First-principles data

K₂MoOBr₅ (space group I4mm)
functional: DFT (r2SCAN)
net magnetic moment μ: 0.11 Bohr magnetons per atom

Cr₂Co (space group Fd-3m), biaxial ε∥ = -0.5%, (111) plane
functional: DFT (r2SCAN)
a-axis length: 6.445 Å
D_calc: 8.085 g/cm3
average nearest-neighbour interatomic distance: 2.405 Å
min. Cr–1NN distance: 2.272 Å
distance from chromium to the furthest atom in its first coordination sphere: 2.286 Å
ε⊥ (normal to the (111) plane): 0.416 %

CuAu₂BiIn (space group P3m1)
functional: DFT-PBEsol
average DOS within approximately ±0.2 eV of the Fermi level: 0.345 states/eV per atom
single-crystal elastic constant C11: 114.9 GPa
single-crystal elastic constant C12: 97.77 GPa
single-crystal elastic constant C13: 74.95 GPa
single-crystal elastic constant C33: 97.11 GPa
single-crystal elastic constant C44: 10.78 GPa

WRu₅ (space group P-62m)
functional: DFT-PBEsol
remark: doubtful
Drude plasma energy ħω_p along the c axis: 5.036 eV

BeZn₂O₃ (space group Imm2)
functional: DFT-PBEsol
formation enthalpy: -1.87 eV/atom

Ti₄Co₇Ni (space group P2/m), pressure: 20 GPa
functional: HSE03
average DOS within approximately ±0.4 eV of the Fermi level: 0.907 states/eV per atom

WIr₃ (space group Pm-3m)
functional: TM
average DOS within approximately ±0.2 eV of the Fermi level: 0.692 states/eV per atom
Fermi velocity averaged over the Fermi surface: 4.588 10⁵ m/s

ordered TiPtGe₀.₅Si₀.₅ (space group R3m)
functional: hybrid DFT (HSE06)
remark: without LO-TO splitting
maximum zone-center phonon frequency (no LO-TO splitting): 347 cm⁻¹

MnGa2Se4 (space group I-4), -1.2% biaxial strain in the (001) plane
functional: v2-sregTM
largest single-site spin moment (m_max): 4.302 Bohr magnetons
experimental value: unstrained MnGa2Se4 (I-4): ordered moment = 4.8 μB (for Mn, neutron powder diffraction at 4.2 and 3 K)

ordered Cs₀.₅Rb₁.₅NiO₂ (space group Amm2)
functional: BEEF-vdW
largest single-site spin moment (m_max): 1.198 Bohr magnetons

YNi2In (space group P63/mmc)
functional: hybrid DFT (HSE06)
computed E_gap: 0.00 eV

BaMgZrSe₄ (space group P4/nbm), biaxial ε∥ = +0.8%, (001) plane
functional: DFT-PBEsol
strain energy per atom: 0.642 meV atom⁻¹
average in-plane stress (tensile positive): 0.409 GPa

BeHg₂Zn₂Te₅ (space group R3m)
functional: HISS
CBM effective mass: 0.10 m₀

PbTiF₆ (space group Fm-3m), +3% strain along the [001] axis, no transverse cell relaxation
functional: LAK
computed lowest direct bandgap: 4.576 eV

GaAl4PN4 (space group P1)
functional: r²SCAN+D3(BJ)
CBM effective mass: 0.38 m₀

ordered Cu₂ZnSiSe₀.₅S₃.₅ (space group Pm)
functional: optB88-vdW
computed E_gap: 1.16 eV